Simulation summary

[GGA-PBE] Os2Al3 in I4/mmm: magnetic moment = 0.0 μB per atom
[r2SCAN+U] MgZnVO4 in P4122 (remark: the magnetic order is undecided): largest atomic moment = 0.79 μB, magnetisation = 0.00 T, lead of parallel spins over the best other order = -0.4 meV per magnetic atom
[r²SCAN] Sr8NiSn in I4/mmm, spin-unpolarized: volume = 51 Å³ per atom
[GGA-PBE] cubic antiperovskite Ni3ZnN: volume = 11 Å³ per atom
[GGA-PBE] PaCo2Be2 in I4/mmm: formation energy = -0.3 eV per atom
[HSE] Rb2NaGaAs2 in Ibam: theoretical least direct gap = 1.55 eV
[HSE] CsCu2IBr2 in Cmcm: theoretical least direct gap = 3.23 eV
[GGA-PBE] Nb3Ga2 in P4/mbm, spin-unpolarized: shear modulus = 98 GPa, Young's modulus = 246 GPa
[r2SCAN+U] CoF3 in C2221: largest altermagnetic splitting = 0.20 eV, mean altermagnetic splitting = 0.044 eV, lead of the best altermagnetic order over the best other = 31.0 meV per magnetic atom
[r²SCAN] RbVCl3 in P63/mmc: volume = 26 Å³ per atom; vs observed: volume 25.77 Å³/atom (diffraction)
[r²SCAN] Y2Pt2In in P4/mbm: formation energy = -1.2 eV per atom
[r²SCAN] LuSCl in P21/c: density = 5.77 g/cm³, energy above competing phases = 46 meV/atom, cohesive energy = 5.26 eV/atom
[GGA-PBE] α-IrSn4: formation energy = -0.2 eV per atom
[r2SCAN+rVV10] Cs2BaBr4 in Cc: density = 4.46 g/cm³, energy above competing phases = 16 meV/atom, cohesive energy = 3.65 eV/atom; vs observed: Cs2BaBr4 (phase not stated): density 4.4 g/cm³ (Eu-doped)
[r²SCAN] Cs2RuAsH6 in P-3m1: magnetic moment = 0.0 μB per atom
[r2SCAN+rVV10] LuCCl in C2/m: density = 6.70 g/cm³, energy above competing phases = 91 meV/atom, cohesive energy = 6.01 eV/atom, states at Fermi level = 0.21 per eV per atom
[r2SCAN+rVV10] La3BiSe3 in Pm-3m: theoretical band gap = 0.6 eV
[GGA-PBE] BaCaGd2O5 in Cmcm: theoretical least direct gap = 3.23 eV
[r²SCAN] Ni3Zn in I4/mmm: volume = 11 Å³ per atom
[r2SCAN+U] K2CoPdF6 in Fm-3m: magnetic moment = 0.1 μB per atom
[PBEsol+U+V (U and V by linear response)] NiFeO(AsO4) in C2/c, element: Ni: largest moment of an atom by PBEsol+U+V = 3.91 μB
[GGA-PBE] NbFeAs in P-62m: volume = 14 Å³ per atom
[r²SCAN] LaScSe3 in Pnma: magnetic moment = 0.0 μB per atom
[GW (G₀W₀@HSE06)] LaMoO4Br in P-1, start: HSE06: theoretical band gap = 4.8 eV